DFT results

trigonal ordered AlP0.5As0.5 (P3m1), biaxially strained by -3% in the (11-20) plane; PBE+D3; V/N 21.0 A^3/atom
Ca2NiNbO6 (P21/m); r2SCAN; net magnetization 0.10 μB per atom
HfWO4 (P4/mmm), +0.75% uniaxial strain along [001]; revPBE; electronic DOS in a window of about ±0.2 eV centered on the Fermi energy 0.725 states/eV per atom
tetragonal K2SbNbO6 (P4/mmm); SevenNet-0 (machine-learned potential); lowest q = 0 optical phonon frequency ν_opt (minus sign if imaginary) -174.7 1/cm
monoclinic ordered Sn0.25Ge0.75S (Pm); LDA; E_f -0.42 eV per atom
alpha-cristobalite-like CO2; PBEsol+D3; effective mass of electrons 1.21 m0
rhombohedral ordered GaP0.5As0.5 (R3m); B3LYP+D3(BJ)-ATM; calculated lowest direct band-gap energy E_dir 2.349 eV [measured: GaP0.5As0.5 (alloy, F-43m): smallest direct gap 2.04 eV (polycrystal, 1e+17 carriers per cm³, 300 K, electroreflectance)]
SnWO5 (Pmm2); CHGNet 0.3.0 (machine-learned potential) (remark: without LO-TO splitting); highest-frequency Γ mode without LO–TO splitting 800 1/cm
TiO2 (anatase), biaxially strained by -2.4% in the (001) plane; GFN1-xTB (tight binding); energy relative to the unstrained structure 8.079 meV/atom; average in-plane normal stress (+ tensile, − compressive) -5.280 GPa
Sn3Ge5 (P-43m), on the lattice of Sn3Si5; LDA; density of states at the Fermi energy 0.018 states/eV per atom
cubic Co (Fm-3m); PBE; Debye temperature from elastic wave velocities 496.7 K [measured: Debye temperature 410 K (cubic)]
orthorhombic PdS2 (Pbca); PBE+D3(BJ); unit-cell parameter a 5.510 Å; lattice constant b 5.576 Å; c-axis lattice parameter 7.119 Å; density 5.178 g cm⁻³; average distance from each atom to its closest neighbor 2.164 Å; d_min(Pd–first shell) 2.335 Å [measured: a = 5.46, b = 5.541, c = 7.531 Å (powder, on the paper's own axes), density 4.71 g/cm³ (orthorhombic)]
hexagonal ZrSeTe (P-6m2); PBE (remark: doubtful: it includes the strain energy of another functional's geometry); E_f -1.05 eV per atom
tetragonal PdPt2Ni9 (P4/mmm); EAM (force field) (remark: without LO-TO splitting); highest-frequency Γ mode without LO–TO splitting 286 1/cm
trigonal Se (P3_121), +1.5% uniaxial deformation along [0001]; r2SCAN+D3(BJ) (remark: doubtful: it relaxed to a cell whose proportions differ from the given one's by over 8%); effective mass of electrons 0.20 m0
Sc3InN4 (P-43m), +1% biaxial strain in the (111) plane, other dimensions held; PBE; average distance from each atom to its closest neighbor 2.134 Å; d_min(N–first shell) 2.121 Å; first-shell N bond distance (max.) 2.217 Å
CoPtNi2Si4 (Pm), +2% biaxial strain in the (001) plane, other dimensions held; r2SCAN; average distance from each atom to its closest neighbor 2.306 Å; d_min(Si–first shell) 2.244 Å; first-shell Si bond distance (max.) 2.661 Å
ScAlGa2O6 (R3); AM05; reciprocal of the direction-averaged inverse hole effective mass 2.101 m0
Ga3P2As (P3m1), at 4 GPa; PBEsol; calculated lowest direct band-gap energy E_dir 1.411 eV
hexagonal Tl3Al (P-6m2), P = 2 GPa; PW91 (remark: doubtful); electronic DOS in a window of about ±0.2 eV centered on the Fermi energy 0.333 states/eV per atom
rhombohedral NaNdS2 (R-3m), biaxially strained by +0.5% in the (0001) plane; PBE; net magnetization 0.75 μB per atom
monoclinic Y2GeSiO7 (Cm); SevenNet-0 (machine-learned potential); lowest q = 0 optical phonon frequency ν_opt (minus sign if imaginary) 92.44 1/cm
fcc Ni; r2SCAN; V/N 10.5 A^3/atom [measured: volume 10.94 Å³/atom (293 K, diffraction)]
RbLaTiO4 (I4mm), -1.6% biaxial strain in the (100) plane; PBEsol; c-axis lattice parameter 16.49 Å; density 5.040 g cm⁻³; average distance from each atom to its closest neighbor 2.167 Å; d_min(Ti–first shell) 1.731 Å; first-shell Ti bond distance (max.) 1.939 Å; out-of-plane strain normal to (100) 0.822 %